Sn2Te3S (Cm) (-1.5% biaxial strain in the (010) plane) was studied in LDA, where its theoretical energy gap equals 0.00 eV.
Within CHGNet 0.3.0 (machine-learned potential), Na₂Ag₂PF (P4mm) (at 10 GPa) is found to have a cell volume per atom of 15.3 Å³ per atom.
Within GGA-PBEsol, InGaAsSb (Pmm2) (-1.5% uniaxial strain along [010]) is found to have a theoretical energy gap of 0.00 eV.
Within SevenNet-l3i5 (machine-learned potential), the cesium zinc chloride Cs₃ZnCl₅ (I4/mcm) is found to have a cell volume per atom of 36.5 Å³ per atom. Experimentally, it has a volume of 34.39 Å³/atom (292 K, diffraction).